First-principles data

kotulskite (palladium monotelluride), -1.5% strain applied along the [0001] axis / PET-OMat-S (machine-learned potential) / volume per atom: 21.9 Å^3/atom [measured: unstrained PdTe (P63/mmc): volume = 21.17 Å³/atom (diffraction)]
hexagonal CaPd₂Ga₃ (P6/mmm) / optB88-vdW (remark: doubtful: it includes the strain energy of another functional's geometry) / heat of formation: -0.61 eV/atom
trigonal Mg₂Zn₂SSe₃ (P3m1) / GLLB-SC / theoretical electronic band gap: 2.94 eV
cubic LiZrRhGe (F-43m) / PET-OMAD-S (machine-learned potential) (remark: without LO-TO splitting) / ω_max(Γ): 398 cm⁻¹
orthorhombic LaBr₂Cl (Cmcm) / PBEsol / D_calc: 4.556 g/cm3 / average nearest-neighbor distance ⟨dNN⟩: 2.916 Å / unit-cell parameter a: 4.145 Å / b-axis lattice constant: 12.93 Å / cell length c: 9.089 Å / average distance from Cl to its 2 nearest neighbors: 2.774 Å
Ta3P5 (Cmcm), +3% biaxial strain in the (010) plane, other dimensions held / HSE06 / DOS near EF (about ±0.4 eV): 0.391 states/eV per atom / energy difference ΔE with respect to the unstrained lattice: 20.57 meV atom⁻¹ / average in-plane normal stress (+ tensile, − compressive): 5.495 GPa
monoclinic KYSeS (C2/m) / r²SCAN+D3(BJ) (remark: doubtful: it includes the strain energy of another functional's geometry) / heat of formation: -2.14 eV/atom
tetragonal Ti₂ZrVGe₂ (P-4m2), under biaxial strain of -1.5% in the (001) plane, other dimensions fixed / r2SCAN / frequency of the lowest Γ-point optical mode (negative values denote imaginary frequencies): 114.9 cm⁻¹
monoclinic Li₂SnGeSeS₃ (Cm) / HSE06 / highest Gamma-point phonon wavenumber of the calculated cell: 390.1 cm⁻¹
rhombohedral CsBrF₂ (R-3m), -0.75% (0001) biaxial strain / vdW-DF-C09 / volume per atom: 22.1 Å^3/atom
Ag3VS2Se2 (Cmm2) / r2SCAN (remark: doubtful) / static dielectric constant κ: 6.2
monoclinic La₂RuAg (P2₁/m) / BEEF-vdW / heat of formation: -0.32 eV/atom
tetragonal CaSnS₂ (P4/mmm) / PBEsol / bulk elastic modulus: 62 GPa
trigonal MgLaCo₂P₂ (P-3m1) / HSEsol / bulk elastic modulus: 136 GPa
tetragonal AgCuAl₂S₄ (I-4) / PBEsol / frequency of the lowest Γ-point optical mode (negative values denote imaginary frequencies): 54.17 cm⁻¹ / mean high-frequency relative permittivity: 6.608 / basal-plane (⊥ c) lattice thermal conductivity at T = 300 K: 2.785 W/m-K / static refractive index n(0) averaged over directions: 2.571
trigonal CaLa₂Te₃ (P-3m1) / PET-OMat-S (machine-learned potential) (remark: without LO-TO splitting) / ω_max(Γ): 160 cm⁻¹
tetragonal Mg₂Rh₄GaSi (P4/mmm) / PBEsol / DOS near EF (about ±0.2 eV): 0.183 states/eV per atom / G_VRH: 95.82 GPa / Hill-averaged Young's modulus: 245.6 GPa / elastic modulus C11: 316.8 GPa / elastic modulus C12: 125.0 GPa / elastic modulus C13: 123.4 GPa
tetragonal TiRuAl₆ (P4/mmm) / HISS / theoretical electronic band gap: 0.00 eV
AgTlInAlF6 (F-43m) / HISS (remark: doubtful) / directionally averaged hole effective mass (harmonic mean): 1.644 m₀
MgYPdSi2 (F222) / r2SCAN / DOS near EF (about ±0.4 eV): 0.224 states/eV per atom / highest Gamma-point phonon wavenumber of the calculated cell: 479.2 cm⁻¹
hexagonal CsZnP (P6₃/mmc) / LDA / bulk elastic modulus: 43 GPa
cubic NbRhCo₄ (F-43m) / TM / DOS near EF (about ±0.2 eV): 1.318 states/eV per atom / spin polarization near EF: -66.85 % / maximum site-projected spin moment: 1.551 μB
rhombohedral RaSrSTe (R3m), +1% strain applied along the [0001] axis / r2SCAN / unit-cell parameter a: 4.672 Å / cell length c: 23.49 Å / D_calc: 5.310 g/cm3 / average nearest-neighbor distance ⟨dNN⟩: 3.242 Å / minimum distance from Sr to its nearest neighbors: 3.164 Å / largest Sr–ligand distance in the first coordination shell: 3.331 Å
tetragonal HfTaSi (P4/nmm) / TM / heat of formation: -0.74 eV/atom
monoclinic lutetium titanate (C2/m) / HISS / theoretical electronic band gap: 6.37 eV
tetragonal Sc₂MnAuC (P4/mmm) / PBEsol (remark: not the ground state; doubtful: the cells may be in different spin or electronic states, so their differences needn't come from the stated change) / magnetic moment: 0.31 μB per atom
TiTaCu2Ge4 (P4mm) / optB88-vdW / DOS near EF (about ±0.2 eV): 0.206 states/eV per atom
rhombohedral Pb₂ZnSnSe₄ (R-3m) / HSE06 / volume per atom: 26.0 Å^3/atom
monoclinic CaAs₂N₄ (Cc) / optB88-vdW (remark: doubtful) / directionally averaged hole effective mass (harmonic mean): 1.211 m₀
tetragonal MgCdGe₂P₄ (I-4) / r2SCAN (remark: doubtful) / effective mass of electrons: 0.39 m₀
rhombohedral Hf₃TiN₃ (R3m) / HSEsol / volume per atom: 12.3 Å^3/atom
Ta2W2Mo (I4mm) / HSE06 / volume per atom: 16.5 Å^3/atom